Simulation summary

r2SCAN+D3(BJ) run on Sb2Te5 (C2/m, No. 12) finished: volume = 39 Å^3/atom
PBEsol run on TaCo6Al (P4/mmm) finished: volume = 11 Å^3/atom
r2SCAN run on LaBiO3 (R-3, No. 148) finished: volume = 17 Å^3/atom
PET-OMAD-S (machine-learned potential) run on BaInSnH (P3m1, No. 156) finished: volume = 26 Å^3/atom
SevenNet-0 (machine-learned potential) run on LaAgSeSO8 (P3m1, No. 156) finished: volume = 16 Å^3/atom
PET-OMAD-S+D3(BJ) (machine-learned potential) run on BeZnTe2 (I-42d) finished: volume = 24 Å^3/atom
r2SCAN run on LaCu2P2 (P-3m1) finished: volume = 18 Å^3/atom
MS-PBEl run on Mg2Pt2ZnIn (P-4m2, No. 115) finished: volume = 20 Å^3/atom
PBEsol run on CsSrBiBr6 (P312) finished: volume = 44 Å^3/atom
HSE06 run on LiIn2BiSeS (Imm2, No. 44) finished: volume = 29 Å^3/atom
PBEsol run on La4NP2Sb (Cmcm, No. 63) finished: volume = 28 Å^3/atom
SevenNet-l3i5+D3(BJ) (machine-learned potential) run on SrZrSb2O8 (Cmmm, No. 65) finished: volume = 14 Å^3/atom
MACE-MPA-0 (machine-learned potential) run on MoPt6Pd (P4/mmm, No. 123) finished: volume = 16 Å^3/atom
r2SCAN run on BiIn3S6 (P21/m, No. 11) finished: volume = 24 Å^3/atom
PBEsol run on Ba2La2Zr3TiN10 (I4mm, No. 107) finished: volume = 15 Å^3/atom
MACE-MPA-0 (machine-learned potential) run on Ni3AlZn2Ga (C2/m) finished: volume = 13 Å^3/atom
EAM (force field) run on TiTa4W5 (P4/mmm) finished: volume = 17 Å^3/atom
PBEsol run on B2 PtAl (Pm-3m, No. 221) finished: volume = 14 Å^3/atom
OFR2 run on Cr2Ni5Rh (I4/mmm) finished: volume = 11 Å^3/atom
PBEsol run on Sc3Hf2N4 (C2/m) finished: volume = 13 Å^3/atom
r2SCAN+SOC run on LaZn3Si (Fmm2, No. 42) finished: volume = 19 Å^3/atom
r2SCAN run on Hf4IrAuSi4 (P4/m, No. 83) finished: volume = 16 Å^3/atom
r2SCAN run on orthorhombic perovskite LaInO3 finished: volume = 14 Å^3/atom; vs measured: volume 13.97 Å³/atom (295 K, diffraction)
vdW-DF2 run on Rb2GeClIBr2 (Immm, No. 71) finished: volume = 41 Å^3/atom
PET-OMAD-S (machine-learned potential) run on Sr6Se2Te3S (Cm, No. 8) finished: volume = 32 Å^3/atom
PET-MAD-S 1.6+D3(BJ) (machine-learned potential) run on Zn8Te3Se5 (Cm) finished: volume = 24 Å^3/atom
PBEsol run on MgZnSe2 (Pmn21, No. 31) finished: volume = 24 Å^3/atom
r2SCAN run on KReCl4F2 (I4/mmm) finished: volume = 33 Å^3/atom
PBEsol run on Ti6CrMn3Ir2 (Amm2, No. 38) finished: volume = 13 Å^3/atom
HSE06 run on NbVB2 (I41md, No. 109) finished: volume = 10 Å^3/atom
MACE-MPA-0 (machine-learned potential) run on YPdAs2 (P4/nmm, No. 129) finished: volume = 20 Å^3/atom
PBEsol run on HfRh3Ge2 (P63/mmc) finished: volume = 15 Å^3/atom